Calculations on Hf2BiN (P63/mmc, no. 194) with HSE06 yield a bulk modulus of 152 GPa.
Calculations on WZ InAs with HSE06 yield a calculated smallest direct gap of 0.419 eV. Experimentally, InAs (wurtzite, P63mc) has a band gap of 0.44 eV (nanostructure, 300 K, polarized photocurrent spectroscopy).